In the lab, Cu2O (Pn-3m) shows an electronic permittivity of 6.46. In the lab, Cu2O (cuprite, Pn-3m) shows a refractive index of 2.849 (298 K, red light). We ran r2SCAN meta-GGA on orthorhombic Cu2O [Cmcm, no. 63] and found that its optical permittivity ε_opt is 7.76, its ionic dielectric constant ε_ion is 1.03, its optical index n is 2.78, its optical anisotropy Δn is 0.039, its below-bandgap Fresnel reflectance is 0.222 and its α_e is 6.48 Å³ per formula unit.

Measurements on InP (F-43m) find an electronic permittivity of 9.6 (300 K) and a refractive index of 3.21 (at 1300 nm). When wurtzite InP [P63mc, no. 186] is calculated with r2SCAN and r2SCAN+rVV10, the optical permittivity ε_opt is 9.27, the ionic dielectric constant ε_ion is 2.74, the optical index n is 3.04, the optical anisotropy Δn is 0.042, the below-bandgap Fresnel reflectance is 0.256 and the α_e is 8.93 Å³ per formula unit.

When Na3NpO4 [Fmmm] is calculated with r2SCAN and HSE06, the optical permittivity ε_opt is 3.28, the optical index n is 1.81, the optical anisotropy Δn is 0.116, the below-bandgap Fresnel reflectance is 0.083, the α_e is 10.9 Å³ per formula unit and the largest ω_LO among the polar modes is 733 cm^-1.

When trigonal Mg7Mn5O12 [P3m1, no. 156] is calculated with HSE06 hybrid DFT, the optical permittivity ε_opt is 3.62, the optical index n is 1.90, the optical anisotropy Δn is 0.024, the below-bandgap Fresnel reflectance is 0.097 and the α_e is 26.7 Å³ per formula unit.